DFT results

cubic BeMg3S4 (P-43m, No. 215) was studied in HSE06+BSE, where its refractive index at 589 nm including excitonic effects equals 2.272.
Within HSE06+BSE, cubic BN (F-43m, No. 216) ((111) plane strained biaxially by +1%) is found to have a refractive index at 589 nm including excitonic effects of 2.258. Experimentally, unstrained BN (cubic (zincblende), F-43m) has a refractive index of 2.117 (at 589 nm, 300 K).
tetragonal CsRbLi2Se2 (P4mm, No. 99) was studied in G0W0+BSE, where its refractive index at 589 nm including excitonic effects equals 2.119.
Within HSE06+BSE, rhombohedral GaSF (R3m, No. 160) (at p = 6 GPa) is found to have a refractive index at 589 nm including excitonic effects of 2.233.
Within HSE06+BSE, rhombohedral Ag2CdGeCl6 (R3, No. 146) is found to have a refractive index at 589 nm including excitonic effects of 2.291.
Within HSE06+BSE, monoclinic LaScGeO5 (C2/c, No. 15) is found to have a refractive index at 589 nm including excitonic effects of 2.028.
orthorhombic Sr2HfO4 (Pbam, No. 55) ((001) plane strained biaxially by +3%) was studied in HSE06+BSE, where its refractive index at 589 nm including excitonic effects equals 2.046.
Within HSE06+BSE, spinel MgGa2O4 (Fd-3m) is found to have a refractive index at 589 nm including excitonic effects of 1.881. In the lab, MgGa2O4 (Fd-3m) shows a refractive index of 1.869 (spinel, single crystal, at 800 nm, ellipsometry).
LuAlO3 (P21/m) was studied in HSE06+BSE, where its refractive index at 589 nm including excitonic effects equals 1.833. Experimentally, LuAlO3 (Pnma) has a refractive index of 1.94 (298 K, Ce-activated).
Within HSE06+BSE, 4H-SiC (-1.5% biaxial strain in (11-20), no Poisson relaxation) is found to have a refractive index at 589 nm including excitonic effects of 2.677. Experiment gives unstrained SiC (4H, P63mc) a refractive index of 2.6 (300 K, approximate, below the gap and above infrared absorption bands).
Within HSE06+BSE, SrCaS2 (R-3m) is found to have a refractive index at 589 nm including excitonic effects of 2.358.
Within G0W0+BSE, InAlB2N4 (Pm) (on the lattice of GaAlB2N4) is found to have a refractive index at 589 nm including excitonic effects of 2.285.
orthorhombic ordered Ba0.75Ca0.25O (Cmmm, No. 65) was studied in HSE06+BSE, where its refractive index at 589 nm including excitonic effects equals 2.094.
SnSi3O8 (Cmmm) was studied in HSE06+BSE, where its refractive index at 589 nm including excitonic effects equals 1.843.
Within HSE06+BSE, MgAl2O4 spinel (Fd-3m) (+2% uniaxial strain along [110]) is found to have a refractive index at 589 nm including excitonic effects of 1.781. When unstrained MgAl2O4 (spinel, Fd-3m) is measured, the refractive index is 1.718 (at 589 nm, red gem spinel).
monoclinic ZnSbO2F (P21/m, No. 11) was studied in HSE06+BSE, where its refractive index at 589 nm including excitonic effects equals 2.227.
Within G0W0+BSE, rhombohedral CdB2GeO6 (R-3, No. 148) is found to have a refractive index at 589 nm including excitonic effects of 1.854.
Within HSE06+BSE, orthorhombic Sr2SnO4 (Cmce, No. 64) is found to have a refractive index at 589 nm including excitonic effects of 2.019.
La2O3 (R-3) was studied in HSE06+BSE, where its refractive index at 589 nm including excitonic effects equals 2.096. Experiment gives La2O3 (P-3m1) a refractive index of 2.03 (at 589 nm, only one index listed).
orthorhombic ordered Mg0.75Zn0.25O (Cmmm, No. 65) was studied in HSE06+BSE, where its refractive index at 589 nm including excitonic effects equals 1.914.
Within HSE06+BSE, hexagonal LaAuO2 (P63/mmc, No. 194) is found to have a refractive index at 589 nm including excitonic effects of 2.385.
monoclinic Na2Al2SSe3 (C2, No. 5) was studied in HSE06+BSE, where its refractive index at 589 nm including excitonic effects equals 2.397.
tetragonal ZrGeO4 (I41md, No. 109) was studied in G0W0+BSE, where its refractive index at 589 nm including excitonic effects equals 2.082.
tetragonal Mg4SSe2Te (P-4m2, No. 115) was studied in HSE06+BSE, where its refractive index at 589 nm including excitonic effects equals 2.480.
MgCdZn2S4 (P-42m) (+1% biaxial strain in the (001) plane) was studied in HSE06+BSE, where its refractive index at 589 nm including excitonic effects equals 2.575.
tetragonal Li2AlBS4 (I-4, No. 82) was studied in HSE06+BSE, where its refractive index at 589 nm including excitonic effects equals 2.354.
tetragonal TlInCd2F4Cl2 (I4mm, No. 107) (at p = 1 GPa) was studied in G0W0+BSE, where its refractive index at 589 nm including excitonic effects equals 1.891.
trigonal Na2Mg2Si2O7 (P-31m, No. 162) was studied in HSE06+BSE, where its refractive index at 589 nm including excitonic effects equals 1.762. When Na2Mg2Si2O7 (phase not stated) is measured, the refractive index is 1.641 (at 589 nm, least principal value).
post-perovskite MgGeO3 (+2.25% strain applied along the [010] axis) was studied in HSE06+BSE, where its refractive index at 589 nm including excitonic effects equals 1.998. As measured, unstrained MgGeO3 (phase not stated) has a refractive index of 1.741 (at 589 nm, least principal value).
Al3GaN4 (P-43m) was studied in HSE06+BSE, where its refractive index at 589 nm including excitonic effects equals 2.197.
ZnGa2O4 spinel was studied in HSE06+BSE, where its refractive index at 589 nm including excitonic effects equals 1.965. Experimentally, it has a refractive index of 1.91 (spectroscopic ellipsometry).
Ba2ScSbO6 (Fm-3m) was studied in HSE06+BSE, where its refractive index at 589 nm including excitonic effects equals 2.136.